Calculated properties

NbSi2 (Cmcm, No. 63) was studied in HSE12s+SOC, where its average volume per atom equals 15 A^3/atom. Measurements on NbSi2 (P6222) find a volume of 14.60 Å³/atom (diffraction).
Co12Cu3Pd (P-6m2, No. 187) was studied in EAM (force field), where its average volume per atom equals 11 A^3/atom.
TaNbW6 (Cmmm) was studied in PET-OMAD-S (machine-learned potential), where its average volume per atom equals 16 A^3/atom.
Within DFT (PBE), V6FeNi6 (R-3m, No. 166) is found to have an average volume per atom of 12 A^3/atom.
Within MS1, Zn2TiSe4 (I-42m, No. 121) is found to have an average volume per atom of 25 A^3/atom.
Within rev-vdW-DF2, RhSeSO8 (Cm, No. 8) (P = 2 GPa) is found to have an average volume per atom of 13 A^3/atom.
Within HSE06 hybrid DFT, WAlO4 (C2/m) (-1.2% biaxial strain in the (001) plane) is found to have an average volume per atom of 10 A^3/atom. In the lab, unstrained WAlO4 (C2/m) shows a volume of 9.78 Å³/atom (diffraction).
HfCr2C2 (R-3m, No. 166) was studied in MACE-MPA-0 (machine-learned potential), where its average volume per atom equals 11 A^3/atom.
Within PET-OMat-S (machine-learned potential), ordered Ta0.8Nb0.2Mo (P4/mmm, No. 123) is found to have an average volume per atom of 17 A^3/atom.
ZrSnSi2O8 (I-4, No. 82) ((001)-plane biaxial strain: -1.5%) was studied in MS-B86bl, where its average volume per atom equals 10 A^3/atom.
Within PET-MAD-S 1.6 (machine-learned potential), Ti6O (P-31m, No. 162) ((11-20)-plane biaxial strain: -1.2%) is found to have an average volume per atom of 15 A^3/atom. In experiments on unstrained Ti6O (P-31m), the volume is 15.43 Å³/atom (diffraction).
Within r2SCAN+D3(BJ), Nb2Mo3Se10 (Cm, No. 8) ((001)-plane biaxial strain: -2.4%) is found to have an average volume per atom of 20 A^3/atom.
Within GFN1-xTB (tight binding), Ti4N5 (I4/m, No. 87) is found to have an average volume per atom of 9 A^3/atom.
Within BLYP+D3, KClF6 (R-3m, No. 166) ((11-20)-plane biaxial strain: +0.8%) is found to have an average volume per atom of 15 A^3/atom.
ordered Sc0.6Ga0.4N (I-4m2, No. 119) ((001)-plane biaxial strain: -2.4%) was studied in PET-MAD-S 1.6+D3(BJ) (machine-learned potential), where its average volume per atom equals 13 A^3/atom.
Within DFT (PBEsol), CaVF5 (Immm) (remark: not the ground state; doubtful: it relaxed to a cell whose proportions differ from the given one's by over 8%) is found to have an average volume per atom of 15 A^3/atom.
GdSbSO2 (Cm) was studied in SevenNet-l3i5 (machine-learned potential), where its average volume per atom equals 20 A^3/atom.
YbMn2Ge2 (I4/mmm, No. 139) ((001)-plane biaxial strain: -1.6%) was studied in PET-OMat-S (machine-learned potential) (remark: not the ground state), where its average volume per atom equals 16 A^3/atom. Measurements on unstrained YbMn2Ge2 (I4/mmm) find a volume of 17.89 Å³/atom (diffraction).
Within PET-OMat-S (machine-learned potential), HfZr4Zn (P4/mmm) is found to have an average volume per atom of 22 A^3/atom.
GaB2As3 (P6_3mc, No. 186) was studied in DFT (PBEsol), where its average volume per atom equals 16 A^3/atom.
Within PET-OMAD-S (machine-learned potential), Mg2PN3 (Cmc21) is found to have an average volume per atom of 11 A^3/atom. In experiments on it, the volume is 10.87 Å³/atom (diffraction).
Fe3CoMnNi (P4mm, No. 99) ((001)-plane biaxial strain: -0.8%) was studied in MEAM (force field), where its average volume per atom equals 12 A^3/atom.
Within DFT (PBEsol), Au9Li (Pmmm) is found to have an average volume per atom of 17 A^3/atom.
TiMoCu4Ag2 (P-4m2, No. 115) was studied in SevenNet-0 (machine-learned potential), where its average volume per atom equals 15 A^3/atom.